First-principles data

## SnZnCu2S4 [I-42m], biaxially strained by +1.6% in the (100) plane
MACE-MPA-0 (machine-learned potential) results
energy relative to the unstrained cell: 1.959 meV/atom
mean in-plane stress, positive in tension: 0.954 GPa

## Sc2Y2AlN5 [R3m]
LDA results
remark: doubtful: the gap is so narrow that the bands may be crossed or inverted
calculated smallest direct gap: 0.992 eV

## SnV2CGe2 [P3m1]
rev-vdW-DF2 results
volume: 17.1 Å³ per atom

## pyrite-type PtP2
PET-MAD-S 1.6 (machine-learned potential) results
lowest optical phonon at the zone centre (negative if imaginary): 118.7 cm⁻¹

## MoW2GeSi5 [Cm], biaxially strained by +1.5% in the (001) plane
PBE results
longest distance from Si to its first shell of neighbours: 2.745 Å
strain normal to the (001) plane: -0.519 %

## Ni3Mn [Pm-3m]
RPBE results
density of states within about 0.2 eV of the Fermi level: 1.061 states/eV per atom
mean Fermi velocity: 2.512 10⁵ m/s
spin polarisation near the Fermi level: 13.87 %
largest spin moment on one atom: 2.949 μB
lab value: ordered moment = 3.18 μB (powder, for Mn, ordered, W = 0.905, neutron diffraction)

## YLuTa2O8 [P2]
PBEsol results
volume: 11.8 Å³ per atom

## SnHfO4 [Cmmm]
GW (G0W0@LDA) results
calculated band gap: 4.25 eV

## Mn3Ta3Sb2 [Pmm2], biaxially strained by -1.2% in the (010) plane
PET-OMat-S (machine-learned potential) results
volume: 16.6 Å³ per atom

## GaBAsSb [R3m]
PBEsol results
energy of formation: 0.22 eV per atom

## HfZrGe2O8 [Amm2]
r2SCAN results
remark: doubtful: it includes the strain energy of another functional's geometry
energy of formation: -2.57 eV per atom

## FeOsSb3As [Pm]
SevenNet-l3i5 (machine-learned potential) results
energy of formation: -0.08 eV per atom

## Cr3FeO7 [R-3]
r2SCAN results
largest spin moment on one atom: 3.970 μB

## MgPb4Se2Te3 [I-4m2]
PBEsol results
volume: 38.4 Å³ per atom

## Na2MgSn [P63/mmc], +1% uniaxial strain along [0001]
PBEsol results
volume: 27.4 Å³ per atom
lab value: unstrained Na2MgSn (P63/mmc): volume = 27.85 Å³/atom (293 K, diffraction)

## Ca3P4 [Fdd2]
PBE results
energy of formation: -1.03 eV per atom